Computed values

With hybrid DFT (HSE06), we obtain for Cs2PbSn (#15) a theoretical band-gap energy of 1.27 eV.
Experiment gives Ag2CrO4 (Pnma) a band gap of 1.75 eV (powder). With hybrid DFT (HSE06), we obtain for Ag2CrO4 (#227) a theoretical band-gap energy of 2.49 eV.
Calculations on Li3Cr3V4O10 (#12) with r²SCAN+U yield a theoretical band-gap energy of 1.43 eV.
With hybrid DFT (HSE06), we obtain for Li2MgSiO4 (#82) a theoretical band-gap energy of 6.82 eV.
In experiments on TiBe2 (Fd-3m), the band gap is 0 eV (a metal, no gap). Calculations on TiBe2 (#191) with DFT (PBE) yield a theoretical band-gap energy of 0.00 eV.
With hybrid DFT (HSE06), we obtain for Pt2Au2S3 (#141) a theoretical band-gap energy of 1.81 eV.
Calculations on Y2RuSi2 (#12) with DFT (r2SCAN) yield a theoretical band-gap energy of 0.00 eV.
Calculations on K2TeBr2F4 (#139) with hybrid DFT (HSE06) yield a theoretical band-gap energy of 2.85 eV.
Calculations on Ti3SbH (#221) with DFT (PBEsol) yield a theoretical band-gap energy of 0.00 eV.
With r²SCAN+rVV10, we obtain for Y2FeBr2 (#164) a theoretical band-gap energy of 0.00 eV.
Calculations on Ba2IF3 (#164) with an optimally tuned hybrid with spin-orbit coupling yield a theoretical band-gap energy of 7.29 eV.
Experiment gives MnSb2Se4 (C2/m) a band gap of 0.31 eV (powder, infrared diffuse reflectance). With DFT (r2SCAN), we obtain for MnSb2Se4 (#12) a theoretical band-gap energy of 0.96 eV.
With hybrid DFT (HSE06), we obtain for RbTbZnTe3 (Cmcm) (remark: 4f levels left out) a theoretical band-gap energy of 2.08 eV.
With hybrid DFT (HSE06), we obtain for LiRhSi2O6 (#15) a theoretical band-gap energy of 3.92 eV.
Calculations on Na2OH6F6 (#14) with HSE06+D3 yield a theoretical band-gap energy of 9.00 eV.
Calculations on RbGa3S5 (I212121) with hybrid DFT (HSE06) yield a theoretical band-gap energy of 3.15 eV.
Experiment gives ZnSnSb2 (I-42d) a band gap of 0.4 eV (chalcopyrite, 298 K). With DFT (PBE), we obtain for chalcopyrite ZnSnSb2 a theoretical band-gap energy of 0.00 eV.
With r²SCAN+rVV10, we obtain for Mg2HgSb2 (#156) a theoretical band-gap energy of 0.00 eV.
With hybrid DFT (HSE06), we obtain for LaTiTaO6 (#5) a theoretical band-gap energy of 5.17 eV.
Calculations on RbHgF2 (#139) with hybrid DFT (HSE06) yield a theoretical band-gap energy of 1.43 eV.
With hybrid DFT (HSE06), we obtain for In2PS (#38) a theoretical band-gap energy of 1.71 eV.
Calculations on Fe3Te3O14 (#1) with r²SCAN+U yield a theoretical band-gap energy of 0.34 eV.
Calculations on Ca2Zn3SiP2 (P63/mmc) with hybrid DFT (HSE06) yield a theoretical band-gap energy of 0.10 eV.
Calculations on Hg2BrCl (P213) with hybrid DFT (HSE06) yield a theoretical band-gap energy of 3.34 eV.